Calculated properties

Formula  Space group  System  Method  Remark  Magnetization M [μB/atom]  experiment
TiPt2Se4Te2  P-3m1  -2% uniaxial strain along [11-20]  DFT-LDA  -  0.0  -
tetragonal SnNi₂MnN  P4/mmm  -  DFT-LDA  -  0.4  -
NbAgCo4  F-43m  on the lattice of NbAgCu4  GGA-PBEsol  -  0.7  -
AgCo2BO4  I-42m  -  LAK  not the ground state  0.7  -
tetragonal Cu₄Ti₃  I4/mmm  -0.5% [001] uniaxial strain  r2SCAN meta-GGA  -  0.1  -
tetragonal MnAu₂GeS₄  I4̄  at the lattice parameters of Ag₂MnGeS₄  DFT-LDA  -  0.0  -
cubic PbFe₂O₄  Fd3̄m  -  r2SCAN meta-GGA  not the ground state  1.4  -
Sc4TiNbIn6  I4/mmm  -  HISS  doubtful  0.2  -
monoclinic GdSrO₄  Cm  -  r2SCAN meta-GGA  doubtful: the cells may be in different spin or electronic states, so their differences needn't come from the stated change  1.0  -
trigonal MoNbSeTe₃  P3m1  -1.5% equibiaxial strain in (0001)  r2SCAN meta-GGA  -  0.1  -
VZr2S3Se3  P3m1  -  rVV10  -  0.1  -
tetragonal MnPd₂Hf  I4/mmm  -  PBEsol+SOC  -  0.9  -
cubic CoMn  Pm3̄m  -  GGA-PBEsol  -  2.0  -
Ba2LaRuO6  P-1  +1% biaxial strain in the (100) plane, other dimensions held  r2SCAN meta-GGA  not the ground state  0.3  -
SrCaMnSeO6  I-4  -  r2SCAN meta-GGA  not the ground state  0.3  -
tetragonal AlFe₂Ge  P4/mmm  -  GGA-PBEsol  -  0.0  -
cubic AlCoMn₂  F4̄3m  ε_biax = +3% in the (110) plane, all other strains zero  GGA-PBEsol  doubtful  0.5  unstrained AlCoMn2 (F-43m): saturation moment per atom = 0.4825 μB (polycrystal, spontaneous magnetisation from isotherms at 2 K up to 10 T)
cubic AuFe₄Zr  F4̄3m  -  HISS  -  1.8  -
cubic AlNiRuMn  F4̄3m  uniaxial strain ∥ [001]: +2.25%, transverse dimensions constant  r2SCAN+rVV10  -  1.0  -
MoCd4  Im-3m  on the lattice of MoIn4  HISS  -  0.8  -
CoGa2Se4  I-42m  -0.75% biaxial strain in the (001) plane  HISS  -  0.0  -
tetragonal MnSiAl  P4₂/mmc  -  HSE12s  -  1.2  -
CrAu5  P4/mmm  -  r2SCAN meta-GGA  not the ground state  0.7  -
rhombohedral AlCoIrTa  R3m  -  HISS  -  0.0  -
tetragonal TiSrSb  I4/mmm  at the lattice parameters of SrScSb  PBEsol+SOC  -  0.6  -
cubic AlCr  Pm3̄m  -  rSCAN  not the ground state  1.4  -
cubic Mn₄TiZr  F4̄3m  -  mBEEF  doubtful  0.8  -
orthorhombic Al₂TiMg₅  C222  -  r2SCAN meta-GGA  -  0.2  -
tetragonal Al₂NiCo₅  I4/mmm  -  r2SCAN+rVV10  -  0.9  -
CsOsF6  R-3m  -  WC  -  0.4  -
Sc2TiInO  P4/mmm  -  LDA+U+SOC  -  0.2  -
orthorhombic Eu₂SeTe  Pmmn  -  HSE06 hybrid DFT  -  3.5  -